DFT results

At the HSE12 level, ordered Mg0.25Hg0.5Zn0.25Te [Pmm2] shows a transverse sound velocity vt of the polycrystalline aggregate of 1.646 km/s and a Debye temperature derived from elastic moduli of 171.0 K.

At the WC level, the W-Zn-Cd-In compound W3Zn2CdIn6 [Fmmm] shows a density of states within about 0.4 eV of the Fermi energy of 0.302 states/eV per atom.

At the LDA level, HgNaS4Sb [I-4] shows an atomic volume of 27 Å³/atom.

At the LDA level, ordered Cs1.5Rb0.5N3Br [P4] shows a formation energy from the elements of -1.0 eV atom⁻¹.

In experiments on unstrained HgTe (F-43m), the volume is 33.85 Å³/atom (diffraction). According to Stillinger-Weber (force field), coloradoite (HgTe) (+1% biaxial strain in the (110) plane) has an atomic volume of 34 Å³/atom.

At the PBEsol level, CsKLi2Se4Zr [P2] (-3% uniaxial strain along [100], other dimensions held) shows a lowest optical-branch frequency at the BZ center (negative for an imaginary mode) of 31.36 cm^-1, a ⟨ε∞⟩ of 4.349 and an orientationally averaged refractive index in the long-wavelength limit of 2.085.

According to r2SCAN+rVV10, Ca3GaO [Pm-3m] has an atomic volume of 22 Å³/atom.

According to r2SCAN+rVV10, Se3TaTeW [P3m1] (+3% biaxial strain in the (0001) plane) has a unit-cell parameter a of 3.533 Å, a unit-cell edge length c of 13.21 Å, a calculated density of 8.483 g/cc, a mean nearest-neighbor separation of 2.620 Å, a shortest bond length from Se to its first coordination sphere of 2.586 Å and a longest Se–X distance (X = first-shell neighbor) of 2.587 Å.